Formula & Space group & Case & Functional & Remark & Result & experiment \\
\hline
Nb5Si3 & I4/mcm, no. 140 & (001) plane strained biaxially by +2% & PBEsol & - & out-of-plane strain ε_⊥ for the (001) orientation -1.399 % & - \\
FeBe2BaO4 & P-62c, no. 190 & - & r²SCAN & - & largest local magnetic moment (spin contribution) 3.560 μB & - \\
PtP2 & Pa-3, no. 205 & at the lattice parameters of PtAs2 & PBE & - & polycrystalline Poisson's ratio ν (Hill average) 0.066; longitudinal sound speed in the polycrystalline material 4.812 km s⁻¹; transverse acoustic velocity v_T in polycrystalline form 3.280 km s⁻¹; θ_D^el 400.9 K & - \\
monoclinic HfO2 & P21/c & -1% biaxial strain in the (001) plane & PBE & - & cell length a 5.112 Å; b-axis lattice constant 5.156 Å; cell parameter along the c axis 5.390 Å; density 9.970 g cm⁻³; average nearest-neighbor distance 2.074 Å; minimum distance from O to its nearest neighbors 2.038 Å & HfO2 (P21/c): a = 5.117, b = 5.175, c = 5.291 Å (on the paper's own axes); unstrained HfO2 (monoclinic, P21/c): density 10.3 g/cm³ (powder) \\
AgYCs2F6 & Fm-3m, no. 225 & (110) plane strained biaxially by +4.5% & PBE & - & strain energy per atom 10.49 meV/atom; avg. in-plane stress (+ = tension) 1.732 GPa & - \\
Li2O & Fm-3m, no. 225 & (111) plane strained biaxially by +2% & rigid-ion Morse (force field) & without LO-TO splitting & maximum zone-center phonon frequency (no LO-TO splitting) 557 cm⁻¹ & unstrained Li2O (antifluorite, Fm-3m): highest zone-centre phonon 520 cm⁻¹ (powder, Raman spectroscopy) \\
rhombohedral Sb & R-3m & +2% biaxial strain in the (0001) plane, other dimensions held & PBEsol & without LO-TO splitting & maximum zone-center phonon frequency (no LO-TO splitting) 135 cm⁻¹ & unstrained Sb (R-3m): highest zone-centre phonon 150.8 cm⁻¹ (single crystal, 290 K, femtosecond pump-probe reflectivity) \\
HfBa2Si2O8 & P4bm, no. 100 & - & HSE06 & - & theoretical E_g^dir 6.088 eV & - \\
Nb3N2O3 & Cmc21, no. 36 & - & SCAN & doubtful: it includes the strain energy of another functional's geometry & enthalpy of formation -2.00 eV/atom & - \\
Y2Ge2O5 & P-3m1, no. 164 & - & rVV10 & without LO-TO splitting & maximum zone-center phonon frequency (no LO-TO splitting) 460 cm⁻¹ & - \\
ordered Si0.5Ge0.5 & P-6m2, no. 187 & - & RPBE & - & θ_D^el 437.2 K & - \\
GaRhLi2 & F-43m, no. 216 & (001) plane strained biaxially by -1.5% & PBEsol & - & V/N 12.8 Å³ per atom & unstrained GaRhLi2 (F-43m): volume 13.72 Å³/atom (diffraction) \\
ScGe2TaS6 & Fm-3m & - & r²SCAN & - & theoretical electronic band gap 0.00 eV & - \\
ScGe2SbSe5 & P3m1 & +1.5% uniaxial strain along [1-100] & rev-vdW-DF2 & - & V/N 24.3 Å³ per atom & - \\
Zr2SrBaO6 & P4/mmm, no. 123 & - & r²SCAN & - & theoretical electronic band gap 3.79 eV & - \\
NiRuCo2 & P-6m2, no. 187 & - & RPBE & not the ground state & magnetization M 0.94 μB/atom & - \\
CuLiS & F-43m, no. 216 & 12 GPa & PBEsol & - & frequency of the lowest Γ-point optical mode (negative values denote imaginary frequencies) 234.6 cm⁻¹; ε_∞ (isotropic average) 7.386 & - \\
ordered AlSe0.75S0.25 & P3m1, no. 156 & - & LDA & - & frequency of the lowest Γ-point optical mode (negative values denote imaginary frequencies) 21.92 cm⁻¹ & - \\
ordered Si2.5Ge0.5C2 & I-4m2, no. 119 & uniaxial [001] strain of +1.5% & r²SCAN & - & electronic DOS in a window of about ±0.2 eV centered on the Fermi energy 0.142 states/eV per atom; strain energy per atom 2.367 meV/atom; stress along the uniaxial loading direction (positive for tension) 4.352 GPa & - \\
Zn3HgCd2Te6 & P3m1, no. 156 & - & Stillinger-Weber (force field) & - & K_0 48 GPa & - \\
half-Heusler BiPtY & - & - & LDA+U & - & V/N 24.0 Å³ per atom & - \\
HgCd2S3 & Imm2, no. 44 & (001) plane strained biaxially by -0.75% & PBE & - & strain energy per atom 0.398 meV/atom; avg. in-plane stress (+ = tension) -0.316 GPa & - \\
rock-salt GeSe & Fm-3m & - & WC & - & V/N 21.6 Å³ per atom & GeSe (Pnma): volume 22.57 Å³/atom (diffraction) \\
FeS & P4/nmm, no. 129 & (001) plane strained biaxially by +1.6% & LDA & doubtful: differences from other cells or methods may come from unequal k-meshes, smearings or other settings & frequency of the lowest Γ-point optical mode (negative values denote imaginary frequencies) 258.3 cm⁻¹ & - \\
AlAgCo & F-43m, no. 216 & - & LAK & not the ground state & magnetization M 0.64 μB/atom & - \\
Pt2LiS3 & R-3m, no. 166 & - & PBEsol & - & enthalpy of formation -0.62 eV/atom & - \\
half-Heusler BiCoZr & - & uniaxial [001] strain of -1.5% & r²SCAN & - & V/N 19.5 Å³ per atom & - \\
LiSbZr2Se6 & Pmm2 & at 2 GPa & HSE06@PBE & - & theoretical electronic band gap 1.07 eV & - \\
scacchite (MnCl2) & R-3m & - & rev-vdW-DF2 & not the ground state & V/N 22.4 Å³ per atom & - \\
ZnO & - & (0001) plane strained biaxially by +3% & PBEsol & - & cell length a 3.328 Å; cell parameter along the c axis 5.043 Å; density 5.586 g cm⁻³; average nearest-neighbor distance 1.992 Å; minimum distance from O to its nearest neighbors 1.992 Å; longest center-to-vertex distance in the O coordination polyhedron 1.996 Å & unstrained ZnO (wurtzite, P63mc): a = 3.25, c = 5.213 Å (298 K); unstrained ZnO (zincite, P63mc): density 5.6 g/cm³ (synthetic) \\
In2Zn3Si3N8 & Pm, no. 6 & uniaxial [100] strain of -1% & PBEsol & - & longest center-to-vertex distance in the N coordination polyhedron 2.071 Å; mean lateral strain ε_lat 0.259 % & - \\
ordered Sn0.5Ge0.5Te2 & Cmc21, no. 36 & - & LDA (VWN) & - & electronic DOS in a window of about ±0.4 eV centered on the Fermi energy 0.455 states/eV per atom & - \\